Calculated properties

When LiMgIn2P3 (I-4m2, No. 119) is calculated with r²SCAN, the density is 3.74 g/cm³, the energy above competing phases is 60 meV/atom and the cohesive energy is 3.15 eV/atom. When calcium hexafluorosilicate (CaSiF6) (Fm-3m, No. 225) is calculated with r²SCAN, the volume is 15.2 Å³ per atom. When MgTh2N3I (P-3m1, No. 164) is calculated with HSE, the theoretical least direct gap is 2.80 eV. When Li2HfN2 (P4_2/nnm, No. 134) is calculated with r²SCAN, the energy of formation is -1.00 eV per atom. When BaCrRuH6 (I4_1md, No. 109) is calculated with r²SCAN, the energy of formation is -0.27 eV per atom. We ran r²SCAN+D3 on LuCuTe2 (P3m1) and found that its energy of formation is -0.95 eV per atom. When CsVBr3 (P6_3/mmc, No. 194) (transition: Néel) is calculated with PBE force theorem, the Curie-Weiss temperature by the force theorem is -363 K. When Ni7O8 (Fm-3m, No. 225) is calculated with r²SCAN, the density is 6.36 g/cm³ and the cohesive energy is 4.84 eV/atom. When LaMnZn (P4/nmm, No. 129) is calculated with r²SCAN (remark: the magnetic order is undecided), the largest atomic moment is 3.93 μB, the magnetisation is 0.65 T, the size of the spin polarisation at Fermi level is 23 % and the lead of parallel spins over the best other order is 3 meV per magnetic atom. We ran r²SCAN on sodium iron arsenide (NaFeAs) (P4/nmm, No. 129) and found that its theoretical least direct gap is 0.63 eV. We ran r²SCAN on LiW6Ge (Pm-3, No. 200) and found that its volume is 15.1 Å³ per atom. When Fe2BTe4O12 (I2_12_12_1, No. 24) is calculated with r²SCAN+U, the energy of formation is -1.41 eV per atom. We ran r²SCAN on tantalum nitride (TaN) (P-62m, No. 189) and found that its volume is 11.4 Å³ per atom. In the lab, it shows a volume of 11.34 Å³/atom (diffraction). When hexagonal sodium phosphide is calculated with DD-RSH-CAM, the theoretical band gap is 1.46 eV. We ran r²SCAN+U on Cs3V2F9 (Ama2, No. 40) and found that its density is 4.01 g/cm³ and its energy above competing phases is 39 meV/atom. When ScMnCo2Si2 (Pmn2_1, No. 31) is calculated with r²SCAN, the largest atomic moment is 3.60 μB, the magnetisation is 0.59 T, the size of the spin polarisation at Fermi level is 54 % and the lead of parallel spins over the best other order is 14 meV per magnetic atom. We ran HSE on AgBa2O3 (Immm, No. 71) and found that its net moment is 0.00 μB per atom. We ran r²SCAN+U on K3Mn2F9 (R3m, No. 160) and found that its volume is 15.6 Å³ per atom. We ran r²SCAN on GdRhBi (Pnma, No. 62) and found that its shear modulus is 32 GPa and its Young's modulus is 86 GPa. We ran r²SCAN on Li4CoO4 (Cmcm) and found that its density is 2.89 g/cm³, its energy above competing phases is 55 meV/atom and its cohesive energy is 4.26 eV/atom. When TiFeCoGa (F-43m) is calculated with r²SCAN, the density is 8.09 g/cm³, the energy above competing phases is 33 meV/atom and the cohesive energy is 4.58 eV/atom. We ran r²SCAN+rVV10 on aluminum arsenite (AlAsO3) (R-3, No. 148) and found that its bulk modulus is 57 GPa. When TeSe2 (P-3m1) is calculated with r²SCAN+rVV10, the net moment is 0.00 μB per atom. We ran r²SCAN on CsCuF4 (P4/mbm, No. 127) and found that its largest atomic moment is 1.06 μB, its magnetisation is 0.00 T and its lead of parallel spins over the best other order is -268.9 meV per magnetic atom. We ran GGA-PBE on TmMgAg (P-62m, No. 189) and found that its volume is 23.0 Å³ per atom. We ran r²SCAN on Na2AuAs (Cmcm, No. 63) and found that its Bader charge of Au is -0.61 e. When Ta2V3Fe (P6_3/mmc, No. 194) is calculated with r²SCAN, the energy of formation is -0.15 eV per atom. When Cs4MnSeCl4 (P-4m2, No. 115) is calculated with r²SCAN+rVV10, the volume is 32.5 Å³ per atom. When FeVMoO7 (Pmn21) is calculated with r²SCAN+U, the volume is 17.9 Å³ per atom. In the lab, FeVMoO7 (P-1) shows a volume of 14.30 Å³/atom (153 K, diffraction). When Mn2OTe (P4/mmm, No. 123) is calculated with r²SCAN, the largest atomic moment is 3.80 μB, the magnetisation is 0.00 T and the lead of parallel spins over the best other order is -286 meV per magnetic atom. When Ac2CuSnO6 (P21/c) is calculated with r²SCAN+rVV10, the largest atomic moment is 0.52 μB, the magnetisation is 0.00 T and the lead of parallel spins over the best other order is -101 meV per magnetic atom. When Hf9Os3PtSi (P6_3/mmc, No. 194) is calculated with r²SCAN, the density is 14.89 g/cm³, the cohesive energy is 7.18 eV/atom and the states at Fermi level is 0.554 per eV per atom.